DFT results

[r2SCAN+U] monoclinic MgCo2O3 in #12: site magnetic moment (max.) = 2.61 μB, net magnetization = 0.61 T, energy of the lowest non-ferromagnetic order relative to the ferromagnetic state = -37 meV per magnetic atom
[r2SCAN+U] monoclinic Fe2O(AsO4) in #15: site magnetic moment (max.) = 3.95 μB, net magnetization = 0.00 T, energy of the lowest non-ferromagnetic order relative to the ferromagnetic state = -56 meV per magnetic atom
[r2SCAN] tetragonal Co2Pd2Pt in #92: site magnetic moment (max.) = 2.21 μB, net magnetization = 0.90 T, Fermi-level spin polarization magnitude = 80 %, energy of the lowest non-ferromagnetic order relative to the ferromagnetic state = 116 meV per magnetic atom
[r2SCAN+rVV10] hexagonal EuIn2As2 in #194 (remark: the magnetic order is undecided): site magnetic moment (max.) = 6.85 μB, net magnetization = 0.60 T, Fermi-level spin polarization magnitude = 85 %, energy of the lowest non-ferromagnetic order relative to the ferromagnetic state = 1 meV per magnetic atom [experiment: saturation moment per atom = 1.4 μB (hexagonal, single crystal, in a saturating field, 5 K, SQUID magnetisation)]